Calculated properties

compound  space group  system  theory  computed band gap [eV]  experiment
AuMgRbSe<sub>2</sub>  Cmme, orthorhombic  on the lattice of RbMgAuTe2  evGW0@r2SCAN  3.4  -
CuPtW  P-6m2, hexagonal  on the lattice of NbPtCu  hybrid DFT (HSE06)  0.0  -
Ag<sub>3</sub>Ni  Pm-3m, cubic  -  DFT (PBEsol)  0.0  -
CsN<sub>4</sub>RbV<sub>2</sub>  F-43m, cubic  -2% uniaxial strain along [110]  DFT-LDA  0.5  -
CaAlSi  P4/nmm  -  rSCAN  0.0  CaAlSi (phase not stated): band gap 0 eV (a metal, no gap)
LaNiAgGa  R3m  on the lattice of LaNiCuGa  hybrid DFT (HSE06)  0.0  -
ScNbO4  Cmc21  -  hybrid DFT (HSE06)  4.6  ScNbO4 (P2/c): optical gap 4.8 eV (from a fit with excitons, not a Tauc plot, at room temperature, by diffuse reflectance, on a powder)
Al<sub>3</sub>Ga<sub>2</sub>N<sub>5</sub>  I4/mmm, tetragonal  +3.6% shear strain between [110] and [001]  hybrid DFT (HSE06)  3.2  Al0.6Ga0.4N (alloy, wurtzite, P63mc): band gap 4.72 eV (film, 295 K, optical transmission)
Ag<sub>2</sub>S<sub>4</sub>ScY  Cmm2, orthorhombic  -  hybrid DFT (HSE06)  2.0  -
CdSb<sub>2</sub>Sr<sub>2</sub>  Cmc2<sub>1</sub>, orthorhombic  -  hybrid DFT (HSE06)  1.2  -
Bi<sub>2</sub>O<sub>6</sub>SnSr  R3, rhombohedral  at 4 GPa  DFT (r2SCAN)  3.4  -
AlBiInSb  Pmm2, orthorhombic  -2.4% biaxial strain in the (010) plane  DFT (PBEsol)  0.0  -
AsSnSr  P2<sub>1</sub>/m, monoclinic  -  vdW-DF2  0.0  -
CsHgLiS<sub>2</sub>  I-4m2, tetragonal  on the lattice of CsLiHgSe2  rSCAN  1.5  -
NbRu2Cu  P4/mmm  -  hybrid DFT (HSE06)  0.0  -
bismuth sulfide  C2/m, monoclinic  -  r2SCAN+rVV10  1.0  Bi2S3 (orthorhombic, Pnma): band gap 1.3 eV
Au<sub>3</sub>Ba<sub>2</sub>Ga  Pmm2, orthorhombic  -  r2SCAN+rVV10  0.0  -
Mg<sub>5</sub>SSe<sub>4</sub>  I4/mmm, tetragonal  +1.5% biaxial strain in the (001) plane, other dimensions held  hybrid DFT (HSE06)  2.7  -
Ca<sub>2</sub>GaNbO<sub>6</sub>  I4/m, tetragonal  -  rMGGAC  4.3  -
As<sub>3</sub>BIn<sub>4</sub>Sb<sub>2</sub>  Cm, monoclinic  -  HSEsol  0.4  -
Mo<sub>2</sub>Se<sub>2</sub>Te<sub>4</sub>W  P3m1, trigonal  +1% biaxial strain in the (0001) plane  optB88-vdW  0.3  -
C<sub>4</sub>SiTaTi<sub>2</sub>  P3m1, trigonal  at 4.5 GPa  DFT (r2SCAN)  0.0  -
CrSiTe3  R-3  -  HSE06+D3(BJ)  0.7  band gap 0.4 eV (layered rhombohedral R-3, single crystal, 300 K, UV-visible absorption)
Ag<sub>3</sub>Pt  Pm-3m, cubic  +1% uniaxial strain along [111]  hybrid DFT (HSE06)  0.0  -